Simulation summary

Q: What does PBE+D3(BJ) give for Hg$_{3}$S$_{2}$Te [C2] ((100) biaxial strain, ε = +1.2%)?
A: The a-axis length is 7.587 Å, the cell length b is 4.266 Å, the c lattice constant is 9.802 Å, the mass per unit volume is 8.310 g/cm³, the mean nearest-neighbour (NN) spacing is 2.464 Å and the shortest Hg nearest-neighbour distance is 2.384 Å.

Q: What does DFT-PBEsol give for Co$_{2}$Ni$_{6}$Si$_{3}$Ge [P3m1] (at p = 15 GPa)?
A: The a-axis length is 3.819 Å, the c lattice constant is 9.626 Å, the mass per unit volume is 8.561 g/cm³, the mean nearest-neighbour (NN) spacing is 2.267 Å, the shortest Si nearest-neighbour distance is 2.208 Å and the first-shell Si bond distance (max.) is 2.544 Å.

Task: estimate the DFT-PBEsol result for TaVSe5 [I4mm] (at 4 GPa).
Answer: a-axis length 6.579 Å, c lattice constant 10.61 Å, mass per unit volume 4.532 g/cm³, mean nearest-neighbour (NN) spacing 2.275 Å, shortest Ta nearest-neighbour distance 2.303 Å and first-shell Ta bond distance (max.) 2.415 Å

Task: estimate the DFT-PBEsol result for Ti$_{3}$VO$_{8}$ [Cmmm] ((100) biaxial strain, ε = +2.4%).
Answer: a-axis length 6.405 Å, cell length b 6.650 Å, c lattice constant 5.968 Å, mass per unit volume 4.214 g/cm³, mean nearest-neighbour (NN) spacing 1.944 Å and shortest Ti nearest-neighbour distance 1.949 Å

Task: estimate the r²SCAN+D3(BJ) result for AlB$_{7}$N$_{8}$ [Cm].
Answer: a-axis length 14.32 Å, cell length b 2.557 Å, c lattice constant 8.827 Å, mass per unit volume 2.333 g/cm³, mean nearest-neighbour (NN) spacing 1.457 Å and lattice parameter β (conventional cell) 109.0 °

Q: What does DFT-r2SCAN give for TaMo [Cmmm]?
A: The a-axis length is 3.225 Å, the cell length b is 4.668 Å, the c lattice constant is 4.450 Å, the mass per unit volume is 13.73 g/cm³ and the mean nearest-neighbour (NN) spacing is 2.748 Å.

Task: estimate the DFT-PBEsol result for BaAl2ZrO6 [P21/m] (at 3 GPa).
Answer: a-axis length 5.284 Å, cell length b 9.480 Å, c lattice constant 5.329 Å, mass per unit volume 4.709 g/cm³, mean nearest-neighbour (NN) spacing 1.862 Å and shortest O nearest-neighbour distance 1.732 Å

Task: estimate the DFT-PBE result for ordered Ba$_{0.5}$Ca$_{0.5}$Ga$_{2}$ [Pmmm].
Answer: a-axis length 4.369 Å, cell length b 4.843 Å, c lattice constant 7.568 Å, mass per unit volume 4.732 g/cm³ and mean nearest-neighbour (NN) spacing 2.820 Å

Q: What does DFT-PBE give for wurtzite AlN?
A: The a-axis length is 3.129 Å, the c lattice constant is 5.017 Å, the mass per unit volume is 3.201 g/cm³, the mean nearest-neighbour (NN) spacing is 1.902 Å, the shortest N nearest-neighbour distance is 1.902 Å and the first-shell N bond distance (max.) is 1.914 Å.
When AlN (P63mc) is measured, a = 3.11, c = 4.98 Å (wurtzite, 298 K, ultrafine powder, X-ray diffraction) and the density is 3.26 g/cm³ (2H).

Q: What does PBE+U give for Gd$_{6}$Ni$_{2}$Ga [Immm]?
A: The a-axis length is 9.326 Å, the cell length b is 9.693 Å and the c lattice constant is 10.18 Å.

Task: estimate the DFT-PBEsol result for LiMn$_{3}$Fe$_{2}$O$_{8}$ [R3m] (at p = 3 GPa).
Answer: a-axis length 5.696 Å, c lattice constant 13.89 Å, mass per unit volume 5.252 g/cm³ and mean nearest-neighbour (NN) spacing 1.899 Å

Q: What does DFT-PBE give for ordered Hf$_{0.5}$Zr$_{0.5}$O$_{2}$ [P2$_{1}$/m] ((010) biaxial strain, ε = -0.5%)?
A: The a-axis length is 5.228 Å, the cell length b is 3.621 Å, the c lattice constant is 7.173 Å, the mass per unit volume is 8.162 g/cm³, the mean nearest-neighbour (NN) spacing is 2.068 Å and the shortest Hf nearest-neighbour distance is 2.060 Å.

Q: What does DFT-PBEsol give for Ni3Cu3Sn2 [Pmm2]?
A: The a-axis length is 4.271 Å, the cell length b is 5.341 Å, the c lattice constant is 4.564 Å, the mass per unit volume is 9.636 g/cm³ and the mean nearest-neighbour (NN) spacing is 2.562 Å.

Task: estimate the DFT-PBEsol result for TaNbO$_{5}$ [Pmc2$_{1}$].
Answer: a-axis length 3.785 Å, cell length b 7.333 Å, c lattice constant 6.195 Å, mass per unit volume 6.835 g/cm³, mean nearest-neighbour (NN) spacing 1.943 Å and shortest O nearest-neighbour distance 1.894 Å

Q: What does r²SCAN+D3(BJ) give for SnMgO$_{2}$ [P4mm]?
A: The a-axis length is 3.815 Å, the c lattice constant is 4.735 Å, the mass per unit volume is 4.217 g/cm³, the mean nearest-neighbour (NN) spacing is 2.035 Å, the shortest Mg nearest-neighbour distance is 1.984 Å and the first-shell Mg bond distance (max.) is 1.984 Å.

Task: estimate the rev-vdW-DF2 result for ZnPbO$_{2}$ [P4mm].
Answer: a-axis length 4.009 Å, c lattice constant 4.073 Å, mass per unit volume 7.726 g/cm³, mean nearest-neighbour (NN) spacing 2.118 Å, shortest O nearest-neighbour distance 2.033 Å and first-shell O bond distance (max.) 2.033 Å

Q: What does DFT-PBEsol give for ordered VSe$_{0.5}$S$_{0.5}$ [C2/m] (under uniaxial strain of -0.75% in the [010] direction)?
A: The a-axis length is 13.51 Å, the cell length b is 3.187 Å, the c lattice constant is 5.707 Å, the mass per unit volume is 6.328 g/cm³, the mean nearest-neighbour (NN) spacing is 2.357 Å and the shortest V nearest-neighbour distance is 2.282 Å.

Q: What does DFT-PBE give for InGa$_{2}$As$_{2}$Sb [P3m1]?
A: The a-axis length is 4.270 Å, the c lattice constant is 10.59 Å, the mass per unit volume is 5.222 g/cm³ and the mean nearest-neighbour (NN) spacing is 2.584 Å.

Q: What does DFT-PBE give for NbTiSiGe [Pmmm] (at 5 GPa)?
A: The a-axis length is 3.604 Å, the cell length b is 3.778 Å, the c lattice constant is 4.537 Å, the mass per unit volume is 6.490 g/cm³, the mean nearest-neighbour (NN) spacing is 2.611 Å and the shortest Ti nearest-neighbour distance is 2.611 Å.

Q: What does DFT-r2SCAN give for Hf2Ta3NbC6 [Pm] (-1% biaxial strain in the (001) plane)?
A: The a-axis length is 5.484 Å, the cell length b is 3.166 Å, the c lattice constant is 7.868 Å, the mass per unit volume is 12.94 g/cm³, the mean nearest-neighbour (NN) spacing is 2.235 Å and the shortest Nb nearest-neighbour distance is 2.238 Å.

Q: What does DFT-PBEsol give for LiBiTi$_{2}$O$_{6}$ [R3] ((0001) biaxial strain, ε = -1.5%)?
A: The a-axis length is 5.284 Å, the c lattice constant is 13.73 Å, the mass per unit volume is 6.119 g/cm³, the mean nearest-neighbour (NN) spacing is 1.937 Å, the shortest O nearest-neighbour distance is 1.853 Å and the first-shell O bond distance (max.) is 2.357 Å.

Q: What does DFT-PBE give for Ni$_{2}$HfTiO$_{6}$ [R3]?
A: The a-axis length is 5.200 Å, the c lattice constant is 13.88 Å, the mass per unit volume is 6.741 g/cm³ and the mean nearest-neighbour (NN) spacing is 1.978 Å.

Q: What does DFT-r2SCAN give for Sn$_{5}$Ge$_{7}$ [C2]?
A: The a-axis length is 8.897 Å, the cell length b is 8.964 Å, the c lattice constant is 7.541 Å, the mass per unit volume is 6.085 g/cm³, the mean nearest-neighbour (NN) spacing is 2.587 Å and the lattice parameter β (conventional cell) is 90.34 °.

Q: What does DFT-PBE give for Bi$_{2}$O$_{2}$Se [I4/mmm] (under uniaxial strain of +0.75% in the [001] direction)?
A: The a-axis length is 3.919 Å, the c lattice constant is 12.48 Å, the mass per unit volume is 9.160 g/cm³, the mean nearest-neighbour (NN) spacing is 2.539 Å, the shortest Bi nearest-neighbour distance is 2.342 Å and the first-shell Bi bond distance (max.) is 2.342 Å.
Experimentally, unstrained Bi2O2Se (tetragonal layered, I4/mmm) has a = 3.88, c = 12.16 Å.